GdAg2Si2 (I4/mmm): calculated and measured properties

Lattice constant c: calculated: PBEsol 10.61 Å | expt.: 10.709 Å (diffraction)
Lattice constant a: calculated: PBEsol 4.123 Å | expt.: 4.151 Å (diffraction)